- RuNbO4 in #65: LDA largest Ru–ligand distance in the first coordination shell 1.987 Å
- Ge2SiN4 in #11: r²SCAN (remark: doubtful: it includes the strain energy of another functional's geometry) E_f -0.56 eV per atom
- KLaPdO3 in #12, +1.6% biaxial strain parallel to (010), zero out-of-plane strain: optB88-vdW computed energy band gap 0.46 eV
- In3GaP4 in #115, (001) biaxial strain, ε = -1.6%: GFN1-xTB (tight binding) V/N 24.9 A^3/atom
- ZnAl2P2I2 in #5: PBE E_f -0.36 eV per atom
- B2NP in #160, (0001) biaxial strain, ε = -2%: PBE V/N 8.6 A^3/atom
- PbZnSe2 in #8: r2SCAN+rVV10 directionally averaged hole effective mass (harmonic mean) 0.328 m₀
- Rb2TaNbO6 in #123, in the unit cell of K2TaNbO6: PBE0@PBE computed energy band gap 4.19 eV
- CoPt3Cu3 in #44, (001) biaxial strain, ε = +1.5%: PBE magnetization M 0.32 μB per atom
- Mg2AsBr in #160, in the unit cell of Mg2AsCl: LDA computed energy band gap 0.00 eV
- FeCo2Ni in #65: LDA magnetization M 1.67 μB per atom
- K4ZnP2 in #20, (001) biaxial strain, ε = +3%: RPBE electron effective mass 0.27 m₀
- TiAl in #166: SCAN density of electronic states g(E) within roughly 0.2 eV on either side of the Fermi level 1.053 states/eV per atom, average vF 2.927 10⁵ m/s
- Cr2TaNbO8 in #44: PBE (remark: doubtful: it includes the strain energy of another functional's geometry) E_f -2.48 eV per atom
- ScInO3 in #161: PW91 θD from elastic constants 502.9 K
- SrZrO3 in #62: SevenNet-l3i5 (machine-learned potential) E_f -3.25 eV per atom; vs observed: formation enthalpy = -1767.3 kJ/mol (298 K)
- Pt2Ni2GeSi3 in #6: optB88-vdW density of electronic states g(E) within roughly 0.2 eV on either side of the Fermi level 0.240 states/eV per atom
- CdZnSeTe in #160, (10-10) biaxial strain, ε = -1.2%: PBE minimum optical phonon frequency ω_min at the Γ point (imaginary modes negative) 37.52 cm^-1
- paratellurite (TeO2), uniaxial [110] strain of -3.6%: GW (G₀W₀@PBE) computed energy band gap 3.72 eV; vs observed: TeO2 (P41212): optical gap = 3.69 eV (from a Tauc plot for an indirect gap, at room temperature, by diffuse reflectance, on a powder)
- BiSc3SeTe5, atomically thin sheet: r²SCAN E_f -1.04 eV per atom
- K2PdAgF6 in Fm-3m: rev-vdW-DF2 computed energy band gap 0.00 eV
- InGa2P2Sb in I-4m2: PET-OMat-S (machine-learned potential) bulk modulus 56 GPa
- rhombohedral WS2, uniaxial [11-20] strain of +1.6%, laterally clamped: optB88-vdW computed direct gap Eg,dir 1.704 eV; vs observed: unstrained WS2 (3R, R3m): smallest direct gap = 2.06 eV (77 K, A exciton transition energy, exciton binding not added)
- Na2TaNbP4 in C2/m: PBE density 4.788 g/cm3, average nearest-neighbor distance 2.628 Å, lattice parameter along the a axis 14.77 Å, b-axis length 3.510 Å, c lattice constant 5.988 Å, β (conventional cell) 97.40 degrees
- SiAsCl in #46, at 1.5 gigapascals: PBE+D3(BJ) lattice parameter along the a axis 5.650 Å, b-axis length 9.094 Å, c lattice constant 5.634 Å, density 3.176 g/cm3, average nearest-neighbor distance 2.290 Å, smallest first-neighbour distance of chlorine 2.346 Å
- Cu2ZnSnS4 in I-4, +3% biaxial strain in the (001) plane: PET-OMat-S (machine-learned potential) ΔE vs. the undeformed cell 8.175 meV/atom, direction-averaged in-plane stress σip (positive for tension) 2.076 GPa
- Si5C in #119, uniaxial [001] strain of +1%: optB88-vdW density of electronic states g(E) within roughly 0.2 eV on either side of the Fermi level 0.026 states/eV per atom, ΔE vs. the undeformed cell 0.899 meV/atom, uniaxial stress σ (positive in tension) 1.717 GPa
- PbGeSTe in R3m: r²SCAN density 6.553 g/cm3, average nearest-neighbor distance 2.822 Å, lattice parameter along the a axis 4.195 Å, c lattice constant 21.92 Å, mean distance between the lead site and the 3 closest atoms 2.802 Å
- CdSb-type ZnSb, at 4 gigapascals: PBEsol V/N 22.4 A^3/atom; vs observed: ZnSb (Pbca) at ambient pressure: volume = 24.41 Å³/atom (diffraction)
- kalsilite (KAlSiO4) in #173: PBE V/N 15.0 A^3/atom; vs observed: volume = 14.32 Å³/atom (diffraction)
- Li8S3O in Pm-3m: revPBE directionally averaged hole effective mass (harmonic mean) 0.811 m₀
- Ca2SbH in #187, at 6 gigapascals: r²SCAN V/N 29.4 A^3/atom